Simulation summary

## rhombohedral Al3NO3 (R-3m), neutral O interstitial, 28-atom simulation cell
HSE06@PBE results
computed width of the largest electronic gap close to EF: 4.135 eV
computed energy separation between the highest filled and lowest empty states: 4.135 eV

## trigonal ordered GaTe0.25Se0.75 (P3m1)
PBE0@PBE results
computed width of the largest electronic gap close to EF: 1.791 eV
computed energy separation between the highest filled and lowest empty states: 1.791 eV

## chalcopyrite ZnSiAs2
DFT (PBEsol) results
computed width of the largest electronic gap close to EF: 1.008 eV
computed energy separation between the highest filled and lowest empty states: 1.008 eV
expt.: band gap = 1.7 eV

## Cd2HgF6 (P-3m1)
hybrid DFT (HSE06) results
computed width of the largest electronic gap close to EF: 3.928 eV
computed energy separation between the highest filled and lowest empty states: 3.928 eV

## MgCdTe2 (P3m1)
DFT-LDA results
computed width of the largest electronic gap close to EF: 1.286 eV
computed energy separation between the highest filled and lowest empty states: 1.286 eV

## NaAlI4 (Pnma)
HSE06@PBE results
computed width of the largest electronic gap close to EF: 4.478 eV
computed energy separation between the highest filled and lowest empty states: 4.478 eV

## rhombohedral NiO (R-3m)
HSE03 results
computed width of the largest electronic gap close to EF: 4.212 eV
computed energy separation between the highest filled and lowest empty states: 4.212 eV
largest single-site spin moment (m_max): 1.639 μB
expt.: band gap = 4.0 eV (powder, O K-edge x-ray emission and absorption), ordered moment = 2 μB (rhombohedral, for Ni, neutron diffraction)

## rhombohedral TlSbPF (R3m), substitutional As impurity at the Sb site, substituted fraction x = 1/7
HSE06@PBE results
computed width of the largest electronic gap close to EF: 1.086 eV
computed energy separation between the highest filled and lowest empty states: 1.086 eV